{"compound": "LaAu", "space_group": "Cmcm", "method": "PET-OMat-S (machine-learned potential)", "volume [Å³/atom]": 27.9}
{"compound": "rock-salt NbC", "method": "DFT (PBE)", "volume [Å³/atom]": 11.3, "measured": "volume = 11.16 Å³/atom (diffraction)"}
{"compound": "PdNi2", "space_group": "P-3m1", "method": "EAM (force field)", "volume [Å³/atom]": 12.5}
{"compound": "ordered Sn0.5GeSi5.5C", "space_group": "Cm", "method": "DFT (PBEsol)", "volume [Å³/atom]": 18.2}
{"compound": "TaTiRu2", "space_group": "P4/mmm", "method": "PET-OMat-S (machine-learned potential)", "volume [Å³/atom]": 15.3}
{"compound": "PdTiMoS6", "space_group": "Cm", "method": "PBE+D3(BJ)", "volume [Å³/atom]": 17.5}
{"compound": "Cd2PCl", "space_group": "P3m1", "method": "DFT (PBEsol)", "volume [Å³/atom]": 27.2}
{"compound": "ordered Al0.75In0.25P0.25As0.5Sb0.25", "space_group": "Amm2", "method": "DFT (r2SCAN)", "volume [Å³/atom]": 20.1}
{"compound": "ordered Sn0.5Si0.5HfO4", "space_group": "Imm2", "method": "DFT (PBE)", "volume [Å³/atom]": 11.6}
{"compound": "Al3Pb", "space_group": "Pm-3m", "method": "LAK", "volume [Å³/atom]": 21.3}
{"compound": "WMoIrCo2Cu3", "space_group": "Pm", "method": "DFT (r2SCAN)", "volume [Å³/atom]": 12.6}
{"compound": "TiC", "space_group": "I4/mmm", "method": "DFT (PBEsol)", "volume [Å³/atom]": 9.9, "measured": "TiC (Fm-3m): volume = 10.13 Å³/atom (diffraction)"}
{"compound": "TiSSe", "space_group": "P3m1", "method": "PBE+D3(BJ)", "volume [Å³/atom]": 19.4}
{"compound": "chalcopyrite MgSiAs2", "method": "DFT (PBEsol)", "volume [Å³/atom]": 23.4}
{"compound": "SrCu2O3", "space_group": "Cmmm", "method": "DFT (PBEsol)", "volume [Å³/atom]": 13.0}
{"compound": "ordered Si2.25Ge0.75N4", "space_group": "P1", "method": "PET-OMat-S (machine-learned potential)", "volume [Å³/atom]": 11.2}
{"compound": "BaSrCd2", "space_group": "Fm-3m", "method": "DFT (LDA)", "volume [Å³/atom]": 32.0}
{"compound": "Pd4SnPbGe2", "space_group": "Cc", "method": "DFT (PBE)", "volume [Å³/atom]": 19.1}
{"compound": "ordered Rb0.5K0.5AlF4", "space_group": "Cmmm", "method": "DFT (PBEsol)", "volume [Å³/atom]": 13.4}
{"compound": "FeNiSi2", "space_group": "P21", "method": "PET-OMat-S (machine-learned potential)", "volume [Å³/atom]": 11.0}
{"compound": "wurtzite CdSe", "space_group": "P63mc", "method": "WC", "volume [Å³/atom]": 28.4, "measured": "volume = 28.05 Å³/atom (diffraction)"}
{"compound": "InCo", "space_group": "Pm-3m", "method": "PET-OMat-S (machine-learned potential)", "volume [Å³/atom]": 15.3}
{"compound": "BaFe2PAs", "space_group": "I4mm", "method": "DFT (PBEsol)", "volume [Å³/atom]": 18.2}
{"compound": "wolframite-type MnMoO4", "method": "DFT (PBE)", "remark": "not the ground state", "volume [Å³/atom]": 11.5, "measured": "MnMoO4 (C2/m): volume = 14.23 Å³/atom (diffraction)"}
{"compound": "β′-TiNi2Al", "method": "EAM (force field)", "volume [Å³/atom]": 13.9}
{"compound": "ScTaO4", "space_group": "Cmc21", "method": "revPBE", "volume [Å³/atom]": 13.3}
{"compound": "TaWMo", "space_group": "I4mm", "method": "DFT (PBEsol)", "volume [Å³/atom]": 16.1}
{"compound": "NaHg", "space_group": "Cmcm", "method": "DFT (PBE)", "volume [Å³/atom]": 26.5, "measured": "volume = 25.26 Å³/atom (diffraction)"}
{"compound": "Hg3Zn2CdS3Se3", "space_group": "P31m", "method": "Stillinger-Weber (force field)", "volume [Å³/atom]": 24.8}
{"compound": "FeTaO4", "space_group": "P21/c", "method": "DFT (r2SCAN)", "remark": "not the ground state", "volume [Å³/atom]": 11.2}
{"compound": "Cs2AgBi", "space_group": "Cmcm", "method": "SevenNet-0 (machine-learned potential)", "remark": "doubtful: it relaxed to a cell whose proportions differ from the given one's by over 8%", "volume [Å³/atom]": 46.0}
{"compound": "AlN", "space_group": "F-43m", "method": "DFT (LDA)", "volume [Å³/atom]": 10.2, "measured": "AlN (P63mc): volume = 10.43 Å³/atom (diffraction)"}